Computed values

hexagonal Au3Ta (P-6m2)
functional: TM
cell volume per atom: 17 Å3/atom

tetragonal Al3NiPt2 (P-4m2), at 12 GPa
functional: r²SCAN
cell volume per atom: 15 Å3/atom

YScAu2Si2 (P3m1), at 4 GPa
functional: mBEEF
cell volume per atom: 18 Å3/atom

monoclinic TiWTe4 (Cm)
functional: rVV10
cell volume per atom: 27 Å3/atom

InGaPSb (P3m1)
functional: r²SCAN
cell volume per atom: 27 Å3/atom

monoclinic Sn2AuYS4 (P2/m)
functional: GGA-PBEsol
cell volume per atom: 22 Å3/atom

orthorhombic AlCo3Ta2 (Cmmm)
functional: EAM (force field)
cell volume per atom: 14 Å3/atom

triclinic C6H6Br2As2O (P-1)
functional: rVV10
cell volume per atom: 15 Å3/atom

monoclinic Al2Ga4N5P (Cm), at 4 GPa
functional: GGA-PBEsol
cell volume per atom: 12 Å3/atom

rhombohedral Al3InSb2As2 (R3m)
functional: HSE
cell volume per atom: 27 Å3/atom

cubic BaSbO3 (Pm-3m), at 2 GPa
functional: DFT-LDA
cell volume per atom: 14 Å3/atom

CSe2 (P42/mnm)
functional: HSE06+D3
cell volume per atom: 36 Å3/atom

tetragonal PbGaRh2Y (P4/nmm)
functional: GGA-PBEsol
cell volume per atom: 20 Å3/atom

tetragonal Cd4SSe2Te (P-4m2), -1% uniaxial strain along [001]
functional: PET-OMAD-S+D3(BJ) (machine-learned potential)
cell volume per atom: 28 Å3/atom

tetragonal Ga2Ir3Ti (P4/mmm), at 5 GPa
functional: r2SCAN-L
cell volume per atom: 14 Å3/atom

monoclinic C12F8N4O2 (C2/m)
functional: r2SCAN+D3(BJ)
cell volume per atom: 12 Å3/atom

trigonal Ni2LaMgAs2 (P-3m1)
functional: mBEEF
cell volume per atom: 17 Å3/atom

triclinic C14H4Br10 (P-1), at 1 GPa
functional: rVV10
cell volume per atom: 16 Å3/atom
experiment: C14H4Br10 (P-1) at ambient pressure: volume 17.65 Å³/atom (273 K, diffraction)

orthorhombic CuS2F (C222_1)
functional: SevenNet-0 (machine-learned potential)
cell volume per atom: 15 Å3/atom

AuSbAs (P213)
functional: r2SCAN+SOC
cell volume per atom: 23 Å3/atom

ZrSeTe (C2/m)
functional: r2SCAN+D3(BJ)
cell volume per atom: 28 Å3/atom

In8As7Sb (P-4m2)
functional: r²SCAN
cell volume per atom: 29 Å3/atom

triclinic BiScO3 (P-1)
functional: r²SCAN
cell volume per atom: 15 Å3/atom
experiment: BiScO3 (C2): volume 13.73 Å³/atom (diffraction)

hexagonal La2O2S, +1.5% biaxial strain in the (0001) plane
functional: GGA-PBEsol
cell volume per atom: 20 Å3/atom
experiment: unstrained La2O2S (P-3m1): volume 19.70 Å³/atom (diffraction)

PtNi3Ge4 (Pm), +3% uniaxial strain along [010]
functional: r²SCAN
cell volume per atom: 14 Å3/atom

orthorhombic AlIn3As2Sb2 (Pmm2)
functional: PET-MAD-S 1.6 (machine-learned potential)
cell volume per atom: 30 Å3/atom

orthorhombic Sn3CuAgCo7 (Imm2)
functional: MACE-MPA-0 (machine-learned potential)
cell volume per atom: 14 Å3/atom

tetragonal RhRuZr6 (I4/mmm)
functional: BLYP
cell volume per atom: 21 Å3/atom

monoclinic SrBaGeS4 (P2_1/m), -2.4% uniaxial strain along [100]
functional: r²SCAN
cell volume per atom: 27 Å3/atom

TaRuCoGa (F-43m), -2% biaxial strain in the (111) plane
functional: r²SCAN
cell volume per atom: 14 Å3/atom

rhombohedral Al4AgLi3O8 (R-3m)
functional: r2SCAN+D4
cell volume per atom: 10 Å3/atom

rhombohedral ZnSiCl6 (R-3)
functional: r2SCAN-L
cell volume per atom: 20 Å3/atom